DFT results

With r²SCAN+rVV10, we obtain for PbSn6GeS8 in R3, rhombohedral a bulk modulus K of 24 GPa.

With r²SCAN, we obtain for AcAgOSe in P4/nmm a bulk modulus K of 69 GPa.

Calculations on Zn2TeSe in R3m, rhombohedral with r²SCAN+rVV10 yield a bulk modulus K of 59 GPa.

With r²SCAN+U, we obtain for SrVF4 in Cmc21, orthorhombic a bulk modulus K of 69 GPa.

Experiment gives Bi2O3 (alpha, monoclinic, P21/c) a bulk modulus of 85.4 GPa (powder, 300 K, high-pressure synchrotron XRD). With r²SCAN, we obtain for bismuth oxide (Bi2O3) in P32, trigonal a bulk modulus K of 26 GPa.

Calculations on LiNbMoB6 in P-6m2 with r²SCAN yield a bulk modulus K of 253 GPa.

With r²SCAN, we obtain for Ca2MgO3 in P-3m1, trigonal a bulk modulus K of 129 GPa.

In experiments on Fe3O4 (spinel, Fd-3m), the bulk modulus is 198 GPa (300 K, powder XRD equation of state). Calculations on iron(II,III) oxide (Fe3O4) in P21/m, monoclinic with r²SCAN+U yield a bulk modulus K of 163 GPa.

As measured, ZrC (Fm-3m) has a bulk modulus of 206 GPa (298 K). Calculations on rock-salt ZrC in Fm-3m with r²SCAN yield a bulk modulus K of 231 GPa.

Calculations on Ti4Cr2AlSn in P-4m2, tetragonal with GGA-PBEsol yield a bulk modulus K of 120 GPa.

With r²SCAN, we obtain for CuZnGaS3 in C2221 a bulk modulus K of 83 GPa.

Calculations on Cu10In4Ga5AlS20 in P1, triclinic with r²SCAN yield a bulk modulus K of 80 GPa.

With r²SCAN, we obtain for MoCrAl2Ge2 in C2 a bulk modulus K of 139 GPa.

With r²SCAN+U, we obtain for ZnWO3 in C2/c, monoclinic a bulk modulus K of 216 GPa.

Calculations on Co5Ga8 in I-43m, cubic with DFT-LDA yield a bulk modulus K of 178 GPa.

Calculations on Co6C9H14Se6 in Cm, monoclinic with r²SCAN yield a bulk modulus K of 16 GPa.

With r²SCAN+U, we obtain for MgW3O8 in P2/m a bulk modulus K of 202 GPa.

Calculations on Ni2V2O7 in Fdd2 with r²SCAN+U yield a bulk modulus K of 83 GPa.

In the lab, NaFe4Sb12 (filled skutterudite, Im-3) shows a bulk modulus of 94 GPa (300 K, high-pressure synchrotron powder XRD). With r²SCAN, we obtain for NaFe4Sb12 in Cm, monoclinic a bulk modulus K of 49 GPa.

Calculations on Li3CaTeI3 in Pm with r²SCAN yield a bulk modulus K of 13 GPa.

When Fe2O3 (corundum type (alpha), R-3c) is measured, the bulk modulus is 202.7 GPa (ceramic, ultrasonic). With r²SCAN+U, we obtain for Fe2O3 in Imma a bulk modulus K of 160 GPa.

Calculations on CuNi4O5 in C2/m with r²SCAN+U yield a bulk modulus K of 201 GPa.

Calculations on Co3MnF12 in P-1, triclinic with r²SCAN+U yield a bulk modulus K of 33 GPa.

Calculations on SrMgMo2N4 in P-3m1, trigonal with r²SCAN yield a bulk modulus K of 236 GPa.

Calculations on Nb3CrMn2Si3 in Amm2, orthorhombic with r²SCAN yield a bulk modulus K of 160 GPa.

Calculations on Tm3Y13O24 in P1, triclinic with r²SCAN yield a bulk modulus K of 152 GPa.

Calculations on TiIrSiO6 in P42nm, tetragonal with r²SCAN+U yield a bulk modulus K of 276 GPa.

Calculations on CaFeAs2 in P21/m, monoclinic with GGA-PBEsol yield a bulk modulus K of 68 GPa.

With r²SCAN, we obtain for lithium aluminum hydride (LiAlH4) in P21/c, monoclinic a bulk modulus K of 43 GPa.

Experiment gives Si3N4 (Fd-3m) a bulk modulus of 308 GPa (cubic spinel (gamma), powder, quoted from earlier experiment). Calculations on cubic silicon nitride with r²SCAN yield a bulk modulus K of 322 GPa.

With r²SCAN, we obtain for CoGeS3 in C2221 a bulk modulus K of 41 GPa.

In experiments on ScAl3 (Pm-3m), the bulk modulus is 91.5 GPa (L12 ordered cubic, 298 K). Calculations on L12 scandium trialuminide with GGA-PBEsol yield a bulk modulus K of 92 GPa.